{"formula": "CdZn2O3", "sg": "P3m1", "xc": "GGA-PBE", "remark": "doubtful: the gap is so narrow that the bands may be crossed or inverted", "calculated smallest valence-to-conduction band gap at the same k-point [eV]": 0.084}
{"formula": "ordered Zr₀.₂₅Ti₀.₇₅O₂", "sg": "Cmmm, no. 65", "case": "+4.5% shear deformation between [100] and [010]", "xc": "DFT-LDA", "calculated smallest valence-to-conduction band gap at the same k-point [eV]": 2.186}
{"formula": "CdI2-type HfSe₂", "case": "biaxial ε∥ = -0.75%, (0001) plane", "xc": "GW (G0W0@LDA)", "calculated smallest valence-to-conduction band gap at the same k-point [eV]": 1.834, "lab value": "unstrained HfSe2 (1T, P-3m1): smallest direct gap 2.02 eV (reflectivity)"}
{"formula": "ordered Mg₂Ge₀.₅Si₀.₅O₄", "sg": "F4̄3m, no. 216", "xc": "r²SCAN", "calculated smallest valence-to-conduction band gap at the same k-point [eV]": 4.767}
{"formula": "ordered W₀.₂₅Mo₀.₇₅O₃", "case": "2D slab, in-plane εxx = εyy = -2%", "xc": "HSE06@PBE", "calculated smallest valence-to-conduction band gap at the same k-point [eV]": 3.745}
{"formula": "ScPb2TaO6", "sg": "Amm2", "case": "-1% uniaxial strain along [001]", "xc": "PBEsol0", "calculated smallest valence-to-conduction band gap at the same k-point [eV]": 4.452}
{"formula": "zinc blende ZnSe", "case": "(111) in-plane biaxial strain of +3%, no out-of-plane cell relaxation", "xc": "GW (G0W0@PBE)", "calculated smallest valence-to-conduction band gap at the same k-point [eV]": 1.704, "lab value": "unstrained ZnSe (F-43m): band gap 2.58 eV (298 K)"}
{"formula": "Li₂ScInO₄", "sg": "I4̄m2, no. 119", "xc": "r²SCAN", "calculated smallest valence-to-conduction band gap at the same k-point [eV]": 4.103}
{"formula": "Li4Cd2HfGeS8", "sg": "Pm", "case": "at 0.5 GPa", "xc": "HSE", "calculated smallest valence-to-conduction band gap at the same k-point [eV]": 3.714}
{"formula": "O3-NaRhO₂", "sg": "R3̄m, no. 166", "case": "biaxial ε∥ = +1.5%, (0001) plane", "xc": "GW (G0W0@PBEsol)", "calculated smallest valence-to-conduction band gap at the same k-point [eV]": 2.593, "lab value": "unstrained NaRhO2 (R-3m): band gap 1.8 eV (298 K, UV-vis diffuse reflectance)"}
{"formula": "Ge₃TiO₈", "sg": "P4̄3m, no. 215", "xc": "rSCAN", "calculated smallest valence-to-conduction band gap at the same k-point [eV]": 1.479}
{"formula": "Sc₃AlO₆", "sg": "R3, no. 146", "xc": "GW (G0W0@PBE)", "calculated smallest valence-to-conduction band gap at the same k-point [eV]": 6.777}
{"formula": "ordered Na₀.₂₅Rb₀.₇₅H", "sg": "Pmmm, no. 47", "case": "[010] axis strained uniaxially by +1%", "xc": "HSE06@PBE", "calculated smallest valence-to-conduction band gap at the same k-point [eV]": 3.336}
{"formula": "Li₃AlH₆", "sg": "R3̄, no. 148", "xc": "HSE06@PBE", "calculated smallest valence-to-conduction band gap at the same k-point [eV]": 4.936}
{"formula": "InGaAlN₃", "sg": "Cm, no. 8", "xc": "DFT-LDA", "calculated smallest valence-to-conduction band gap at the same k-point [eV]": 1.339}
{"formula": "NaHZnSiO₄", "sg": "P2₁2₁2₁, no. 19", "case": "biaxial ε∥ = +1.5%, (100) plane", "xc": "HSE06@PBE", "calculated smallest valence-to-conduction band gap at the same k-point [eV]": 5.388}
{"formula": "zinc blende CdTe", "sg": "F4̄3m, no. 216", "case": "[001] axis strained uniaxially by +0.8%", "xc": "GGA-PBE", "calculated smallest valence-to-conduction band gap at the same k-point [eV]": 0.598, "lab value": "unstrained CdTe (F-43m): band gap 1.5 eV (bulk)"}
{"formula": "In₂Ga₄AlP₇", "sg": "Imm2, no. 44", "xc": "PBE0", "calculated smallest valence-to-conduction band gap at the same k-point [eV]": 2.786}
{"formula": "InI", "case": "2D slab, uniaxial strain of +1% in the sheet plane, transverse to the shortest primitive vector", "xc": "HSE", "calculated smallest valence-to-conduction band gap at the same k-point [eV]": 2.788}
{"formula": "Al3GaSb2As2", "sg": "Fmm2", "case": "+1.6% biaxial strain in the (001) plane", "xc": "HSE06@PBE", "calculated smallest valence-to-conduction band gap at the same k-point [eV]": 1.024}
{"formula": "LiAgGa2S4", "sg": "I-42m", "case": "+2.4% biaxial strain in the (001) plane", "xc": "GGA-PBEsol", "calculated smallest valence-to-conduction band gap at the same k-point [eV]": 1.291}
{"formula": "RbOH", "sg": "Cmcm, no. 63", "case": "+1.5% shear deformation between [010] and [001]", "xc": "GGA-PBE", "calculated smallest valence-to-conduction band gap at the same k-point [eV]": 2.908}
{"formula": "ScCuZr₂O₆", "sg": "I4̄2m, no. 121", "xc": "RPBE", "calculated smallest valence-to-conduction band gap at the same k-point [eV]": 1.106}
{"formula": "ordered Sb₂Se₂.₅S₀.₅", "case": "2D slab", "xc": "PBE0@PBE", "calculated smallest valence-to-conduction band gap at the same k-point [eV]": 2.272}